First-principles data

hafnium carbide (P6₃mc) by DFT-PBEsol -> cell volume per atom 15.4 Å3/atom
Mo₄S₇Se (Cm) by PBE+D3(BJ) -> cell volume per atom 17.6 Å3/atom
MgZnSbI (P3m1) by PBE+D3 -> cell volume per atom 34.1 Å3/atom
In₃Ga₂Sb₅ (R3m), (0001) in-plane biaxial strain of -1% by MACE-MPA-0 (machine-learned potential) -> cell volume per atom 33.1 Å3/atom
P5Cl2 (R-3m) by PBE+D3(BJ) -> cell volume per atom 18.0 Å3/atom
EuGa₃Al (I4mm), +2.4% [001] uniaxial strain by SevenNet-0 (machine-learned potential) -> cell volume per atom 21.1 Å3/atom
In₂GaP₃ (P3m1), +0.75% [0001] uniaxial strain by GFN1-xTB (tight binding) -> cell volume per atom 25.0 Å3/atom
rutile-type silica by MACE-MPA-0 (machine-learned potential) -> cell volume per atom 8.1 Å3/atom [lab value: volume 7.75 Å³/atom (diffraction)]
FeNiB₂ (Amm2), (001) in-plane biaxial strain of -0.5% by PET-OMat-S (machine-learned potential) -> cell volume per atom 7.9 Å3/atom
NdIr₃B₂ (P6/mmm), -1.2% [112̄0] uniaxial strain by MACE-MPA-0 (machine-learned potential) -> cell volume per atom 13.8 Å3/atom
Ag₃Cu₃N₂ (P4̄m2), +0.75% [110] uniaxial strain by PET-OMat-S (machine-learned potential) -> cell volume per atom 17.0 Å3/atom
Zn₂HfZrO₆ (P4/mmm) by SevenNet-l3i5 (machine-learned potential) -> cell volume per atom 14.0 Å3/atom
Ni₂AgSn (Fm3̄m), +1.5% [111] uniaxial strain by PET-MAD-S 1.6 (machine-learned potential) -> cell volume per atom 14.6 Å3/atom
tin tetrachloride (P2/c), (001) in-plane biaxial strain of +1.6% by PBE+D3(BJ) -> cell volume per atom 27.9 Å3/atom
Ba2SrPbHf4O12 (I4/mmm) by DFT-r2SCAN -> cell volume per atom 14.2 Å3/atom
Mn₂InP₃ (P6̄m2), at 9 GPa by DFT-PBEsol -> cell volume per atom 13.9 Å3/atom